DFT results

Hf3As2 in Pnma by r²SCAN, from the Fermi surface => average plasma frequency 2.22 eV
corundum-type V2O3 in R-3c by r²SCAN => V/N 9.9 Å3/atom [experiment: volume = 9.91 Å³/atom (diffraction)]
CaMg2N2 in P-3m1 by r²SCAN => crystal density 2.96 g/cc, formation energy ΔEcp relative to the most competing phases -48 meV per atom, E_coh 4.00 eV atom⁻¹
BiGe4Te5 in R-3m by r²SCAN => magnetic moment per atom 0.00 μB per atom
ScAsO3 in Pnma by TASK => calculated Eg,dir^TASK − Eg,fund^TASK 0.48 eV
Ba4PtZn3 in Pmm2 by r²SCAN => formation energy from the elements -0.37 eV atom⁻¹
BaSn(PO4)2 in C2/m, (201) surface by r²SCAN+rVV10 => surface energy 0.89 J/m²
Y4Ni2InB6 in R-3m by r²SCAN, with independent particles => k (film, λ = 248 nm) 1.87, index of refraction of the film at 248 nm 1.84